We ran PET-OMat-S (machine-learned potential) on MgGeN2 (P3m1) (-0.8% uniaxial strain along [0001]) and found that its volume per atom is 12 A^3/atom. When monoclinic ordered Ge0.5Si2.5N4 (No. 6) (ε_biax = +1.2% in the (010) plane) is calculated with PET-OMat-S+D3(BJ) (machine-learned potential), the volume per atom is 11 A^3/atom. When rhombohedral MgCu4O5 (magnesium copper oxide) (No. 166) is calculated with GGA-PBE, the volume per atom is 10 A^3/atom. When beta-quartz germania is calculated with GGA-PBEsol, the volume per atom is 16 A^3/atom. Experimentally, GeO2 (P42/mnm) has a volume of 9.26 Å³/atom (diffraction). When rhombohedral intermetallic Mo6Cu7 (No. 166) (ε_biax = +2% in the (0001) plane) is calculated with GGA-PBEsol, the volume per atom is 13 A^3/atom. When rhombohedral bismuth(III) telluride (No. 166) is calculated with PBE+D3(BJ), the volume per atom is 34 A^3/atom. When it is measured, the volume is 33.95 Å³/atom (diffraction). When monoclinic Ni3Sn2Sb2 (nickel tin antimonide) (No. 12) (-1.5% strain applied along the [001] axis) is calculated with r²SCAN, the volume per atom is 18 A^3/atom. When tetragonal ordered GeZr0.5Hf0.5O3 (No. 123) is calculated with SevenNet-0 (machine-learned potential), the volume per atom is 14 A^3/atom.